1. GaZn2K3Sb3 [P31m, trigonal]: r²SCAN+rVV10 atomic volume 31.0 Å^3/atom
2. Fe3Na5O8 [P-1, triclinic]: r²SCAN+U atomic volume 10.8 Å^3/atom
3. SnCo5Mn4 [R-3m, rhombohedral]: DFT-PBE atomic volume 12.3 Å^3/atom
4. MoWC [P213, cubic]: DFT-PBE atomic volume 12.4 Å^3/atom
5. LuTeI [R3m, rhombohedral]: r²SCAN+rVV10 atomic volume 36.4 Å^3/atom
6. Ir3HfB2 [P6/mmm, hexagonal]: DFT-r2SCAN atomic volume 12.8 Å^3/atom
7. Mo2NaRb3O8 [P-3m1, trigonal]: DFT-r2SCAN atomic volume 18.3 Å^3/atom
8. V2TiSi [P42/mmc, tetragonal]: DFT-PBE atomic volume 13.8 Å^3/atom
9. SrLi2Ge [Pmmn, orthorhombic]: DFT-r2SCAN atomic volume 23.0 Å^3/atom
10. OsLaBN [P4/nmm, tetragonal]: DFT-PBE atomic volume 14.2 Å^3/atom
11. spinel Sc2MgSe4 [Fd-3m, cubic]: r²SCAN+rVV10 atomic volume 24.6 Å^3/atom
12. PdCs2Sb2 [P4/mmm, tetragonal]: DFT-r2SCAN atomic volume 43.5 Å^3/atom
13. Ir2Y5 [C2/c, monoclinic]: DFT-r2SCAN atomic volume 26.4 Å^3/atom
14. CuK4O4 [I4/m, tetragonal]: DFT-r2SCAN atomic volume 17.8 Å^3/atom
15. Mn2GdPN [Cmcm, orthorhombic]: DFT-r2SCAN atomic volume 14.1 Å^3/atom
16. CsInF4 [P4/mmm]: DFT-HSE06 atomic volume 20.2 Å^3/atom
17. PbCdNa2 [P63/mmc, hexagonal]: DFT-r2SCAN atomic volume 28.6 Å^3/atom [measured: PbCdNa2 (F-43m): volume = 25.22 Å³/atom (diffraction)]
18. Sc4S6O23 [P1, triclinic]: DFT-r2SCAN atomic volume 14.7 Å^3/atom
19. CuSO4 [P-1, triclinic]: DFT-r2SCAN atomic volume 12.8 Å^3/atom [measured: CuSO4 (Pnma): volume = 11.27 Å³/atom (100 K, diffraction)]
20. Os2Fe3Ta5Sb5 [Imm2, orthorhombic]: DFT-PBE atomic volume 18.7 Å^3/atom
21. VCrO4 [Pnc2, orthorhombic]: r²SCAN+U atomic volume 9.8 Å^3/atom [measured: VCrO4 (Cmcm): volume = 11.38 Å³/atom (diffraction)]
22. NaSiBO4 [P63, hexagonal]: DFT-r2SCAN atomic volume 10.3 Å^3/atom [measured: volume = 10.25 Å³/atom (diffraction)]
23. ZnCo2FeC [C2/m, monoclinic]: DFT-r2SCAN atomic volume 10.8 Å^3/atom
24. YH2Cl [R-3m, rhombohedral]: r²SCAN+D4 atomic volume 14.5 Å^3/atom